compound	symmetry	system	theory	remark	volume per atom [Å^3/atom]	measured
cubic yttrium orthoferrite	Pm$\bar{3}$m	-	PBE+U	doubtful	11.6	YFeO3 (Pnma): volume 11.19 Å³/atom (diffraction)
rhombohedral FeCo	R$\bar{3}$m	-	MACE-MPA-0 (machine-learned potential)	-	11.6	FeCo (Pm-3m): volume 11.66 Å³/atom (diffraction)
cubic ordered Mo$_{0.5}$W$_{0.5}$Co$_2$	F$\bar{4}$3m	-	EAM (force field)	-	12.9	-
tetragonal Al$_3$NiIrRu	P4mm	-	PBE	-	13.1	-
triclinic Se$_5$S	P1	uniaxial strain ε = -2% along [001]	PET-OMat-S+D3(BJ) (machine-learned potential)	-	24.8	-
rhombohedral TaVC$_2$	R$\bar{3}$m	uniaxial strain ε = +0.75% along [0001]	PBE	-	10.2	-
AlCu	P4/mmm	-	WC	-	13.6	AlCu (C2/m): volume 14.03 Å³/atom (diffraction)
tetragonal Cu$_2$AgPd	P4/mmm	-	EAM (force field)	-	14.1	-
orthorhombic ordered Zr$_{0.5}$Ti$_{0.5}$Si	Pmn2$_1$	-	PBEsol	-	15.9	-
orthorhombic barium monosilicide	Cmcm	biaxially strained by -3% in the (001) plane	SevenNet-0 (machine-learned potential)	-	30.9	unstrained BaSi (Cmcm): volume 30.97 Å³/atom (diffraction)
orthorhombic ordered Ga$_{0.75}$Al$_{0.25}$As	Pmm2	biaxially strained by +2% in the (100) plane	GFN1-xTB (tight binding)	-	24.1	-
tetragonal ScAuTe$_2$	P4/mmm	-	PBE	-	23.2	-